DFT results

formula, symmetry, system, theory, remark, result, measured
TiZr4, R-3m, -, WC, -, "near-Fermi-level density of states (DOS, window half-width ≈ 0.2 eV) 1.987 states/eV per atom", -
MgCO₃, P321, +2% uniaxial strain along [0001], BLYP, -, calculated minimum direct band gap 5.387 eV, -
MgNaKSiS₄, I222, -, DFT (PBEsol), -, ⟨ε∞⟩ 4.467; directionally averaged long-wavelength refractive index 2.114, -
CuLaSe₂, C2/m, -, PET-OMAD-S (machine-learned potential), without LO-TO splitting, highest Γ-point phonon frequency 196 cm-1, -
AlNiCuMg, F4̄3m, -, DFT (PBEsol), -, calculated energy gap 0.00 eV, -
Bi₄O₇, P1̄, +2% biaxial strain in the (001) plane, hybrid DFT (HSE06), -, calculated energy gap 2.20 eV, "unstrained Bi4O7 (P-1): band gap = 1.82 eV (powder, UV-vis diffuse reflectance)"
ferroelectric orthorhombic HfO₂, -, "-3% biaxial strain in the (001) plane, other dimensions held", HSE06+BSE, -, BSE refractive index at 589 nm 2.258, unstrained HfO2 (phase not stated): refractive index = 1.95 (infrared)
Cs2MgCl4, I4/mmm, -, BLYP+D3(BJ), -, static εr 6.6, -